DFT (r2SCAN) predicts that W2NbTa (P4/mmm) has a DOS within ~0.2 eV of EF of 0.702 states/eV per atom and a mean carrier speed at the Fermi energy of 6.560 10⁵ m/s.
hybrid DFT (HSE06) predicts that Pd substituting for Cd in chalcopyrite CdSiAs2 (I-42d) (1 in 10) has a computed max. energy gap near EF of 0.810 eV and a computed energy gap between occupied and unoccupied states of 0.810 eV. Measurements on undoped CdSiAs2 (I-42d) find a band gap of 1.6 eV.
r2SCAN+rVV10 predicts that In incorporated on the Ge sublattice (In(Ge)) in La2GeMoO8 (I-4) (1 out of 5) has a net spin magnetic moment per cell of 1 μB and a largest atomic spin magnetic moment of 0.135 μB.
hybrid DFT (HSE06) predicts that Sn5Mg3O8 (P4mm) (remark: doubtful: it includes the strain energy of another functional's geometry) has a ΔEf of -1.61 eV/atom.